Computed values

formula; space group; functional; atomic volume [Å3/atom]; experimental value
chalcopyrite cadmium silicon phosphide; -; GGA-PBEsol; 20.9; -
C15 CaAl2; Fd-3m; optB86b-vdW; 21.0; volume = 21.49 Å³/atom (diffraction)
δ-TiH2; Fm-3m; OFR2; 7.0; volume = 7.25 Å³/atom (diffraction)
full-Heusler Co₂FeGa; -; MS2; 11.3; volume = 11.80 Å³/atom (diffraction)